Computed values

Mg3MoO6 [R3]
functional: G0W0 from r2SCAN
computed smallest vertical QP gap minus fundamental QP gap (G₀W₀ without e–h interaction): 0.18 eV

ZrNb2Fe9 [R-3m], (10-17) facet
functional: DFT-r2SCAN
surface energy: 2.48 J/m^2

Sc3As2 [Pnma]
functional: DFT-r2SCAN
remark: the magnetic order is undecided
magnetic moment per atom: 0.17 μ_B/atom

Zr2Be2Pb [Cmmm], (010) surface
functional: RPA, on RPBE's structures
E_ads^RPA(CO): -2.23 eV

dihafnium nitride (Hf2N) [P42/mnm]
functional: r2SCAN+rVV10
Wulff shape elongation: 1.05
flatness of the minimum-surface-energy crystal shape: 1
percentage of total facet area from the dominant form in the equilibrium morphology: 47 %
weighted surface energy of the Wulff shape: 2.50 J/m^2
5 nm particle formation energy: -1.104 eV per atom
Wulff shape sphericity Ψ: 0.95

TlAuO2 [R-3m]
functional: r2SCAN+rVV10
magnetic moment per atom: 0.00 μ_B/atom

NaBeAs [P63/mmc]
functional: DFT-HSE06
computed min. direct gap: 2.32 eV

Cu4Ge [I4/m]
functional: DFT-r2SCAN
bulk modulus: 148 GPa

Sr8Cr7WO32 [P1]
functional: DFT-r2SCAN
magnetic moment per atom: 0.00 μ_B/atom

LuBi17Sc6O36 [P1]
functional: r2SCANh
atomic volume: 15.8 Å3/atom

ZrPd7As2 [I4/mmm]
functional: DFT-r2SCAN
shear modulus: 44 GPa
Young's modulus E: 120 GPa

alpha-KErW
functional: DFT-r2SCAN
self-trapped electron level depth: 1.49 eV
self-trapping energy of the electron polaron: 0.60 eV

TlCu4Te3 [P4/mmm]
functional: DFT-r2SCAN
magnetic moment per atom: 0.00 μ_B/atom

BeZnSi2P4 [I-4], Co at the Be position (Co_{Be})
functional: the study of a defect in HSE06 (with r2SCAN's lattice and size correction)
HSE06 defect acceptor level above the VBM: 1.67 eV
min(ET − EV, EC − ET) for the deepest defect level in HSE06: 0.29 eV

La2O2(O2) [C2/m], As on La's site
functional: the study of a defect (r2SCAN, against HSE06's band edges)
mid-gap defect formation energy in the most favourable chemical-potential limit: 4.70 eV
defect formation energy at mid-gap on the lowest-energy site under the most favorable growth conditions: 4.70 eV

Ni2VTe3 [P21/m]
functional: r2SCAN+rVV10
density ρ: 6.92 g/cm³
formation energy ΔEcp relative to the most competing phases: 2 meV/atom
cohesive energy per atom: 4.03 eV per atom
density of states at the Fermi energy: 0.41 per eV per atom

Th3AsN3 [R-3]
functional: r2SCAN+rVV10
formation energy from the elements: -1.83 eV per atom

CaMg4Zn [P63/mmc]
functional: DFT-r2SCAN
bulk modulus: 38 GPa

MgTaN2 [R-3m]
functional: DFT-r2SCAN
shear modulus: 165 GPa
Young's modulus E: 402 GPa

Mg2RhCu3 [R-3m], (0001) facet
functional: r2SCAN+rVV10
surface energy: 1.63 J/m^2

Ta7Mo5 [P4/mmm], (001) facet
functional: DFT-r2SCAN
surface energy: 2.95 J/m^2

NdCoGa [Pnma], spin-unpolarized
functional: DFT-r2SCAN
density ρ: 8.13 g/cm³
density of states at the Fermi energy: 0.634 per eV per atom

Fe2Ga5 [P4/mbm]
functional: DFT-r2SCAN
largest atomic magnetic moment: 2.52 Bohr magnetons
magnetization: 0.00 T
absolute DOS spin polarization at EF: 0.00 %
energy gain of the FM state over the most stable alternative spin configuration: -27 meV per magnetic atom

AuCd2 [Fm-3m]
functional: DFT-r2SCAN
energy cost of the most favourable interchange of two atoms of different species: 1.12 eV

CsFeF3 [C2/c]
functional: r2SCAN+U
shear modulus: 22 GPa
Young's modulus E: 59 GPa

LaGaBi2 [P6/mmm]
functional: r2SCAN+rVV10
shear modulus: 34 GPa
Young's modulus E: 86 GPa

LuAM (LuAM), Mg interstitial (Mg_{i})
functional: DFT-r2SCAN
remark: with the framework broken
Mg–host binding energy for a single guest atom: -2.48 eV

ferberite (ferrous tungstate)
functional: r2SCAN+U
magnetic moment per atom: 0.00 μ_B/atom

GaSnO(BO3) [Pnma]
functional: DFT-r2SCAN
formation energy from the elements: -2.09 eV per atom

Heusler Co2VAl, (110) facet
functional: DFT-r2SCAN
remark: on (110), with the saddle 0.34 eV below the gas
kinetic barrier to dissociative adsorption of NH3 gas with the r2SCAN meta-GGA: 0.00 eV

β-niobium(V) oxynitride, start: r²SCAN
functional: G0W0 from r2SCAN
minimum direct gap from r²SCAN-based G₀W₀: 2.71 eV
ΔEg (direct minus fundamental, G0W0 from r²SCAN): 0.16 eV
measured: NbON (P21/c): optical gap = 2.1 eV (at an unstated temperature, on a film)

YZnPO [R-3m]
functional: DFT-r2SCAN
computed bandgap: 1.56 eV